According to DFT (r2SCAN), MoCr4Al in F-43m, #216 (+0.75% [110] uniaxial strain) has a cell volume per atom of 13 Å3/atom.

At the hybrid DFT (HSE06) level, Lu2AsO2 in I4/mmm, #139 shows a cell volume per atom of 17 Å3/atom.

According to DFT (r2SCAN), FeSb2O6 in P-31c, #163 has a cell volume per atom of 11 Å3/atom.

At the HSEsol level, Sc2Rh4ZnIn in R-3m shows a cell volume per atom of 15 Å3/atom.

According to MACE-MPA-0 (machine-learned potential), K2NaLiPbO4 in Cm, #8 has a cell volume per atom of 16 Å3/atom.

At the SevenNet-0 (machine-learned potential) level, Fe6CoPt2Ni in P4mm shows a cell volume per atom of 12 Å3/atom.

At the DFT (PBEsol) level, InGa5P2As4 in Pm, #6 (under biaxial strain of +2.4% in the (001) plane) shows a cell volume per atom of 23 Å3/atom.

According to HSE06+D3, LaFI2 in R3m, #160 has a cell volume per atom of 32 Å3/atom.

At the DFT (PBEsol) level, In5N3As2 in C2, #5 shows a cell volume per atom of 20 Å3/atom.

At the DFT (r2SCAN) level, Ti2AlN in P63/mmc (-0.75% biaxial strain in the (11-20) plane) shows a cell volume per atom of 13 Å3/atom.

According to hybrid DFT (HSE06), Al2Se3 in Imm2, #44 has a cell volume per atom of 25 Å3/atom. As measured, Al2Se3 (Cc) has a volume of 24.63 Å³/atom (diffraction).

At the DFT (PBEsol) level, chalcopyrite BeSiN2 shows a cell volume per atom of 8 Å3/atom. In experiments on BeSiN2 (Pna21), the volume is 8.36 Å³/atom (diffraction).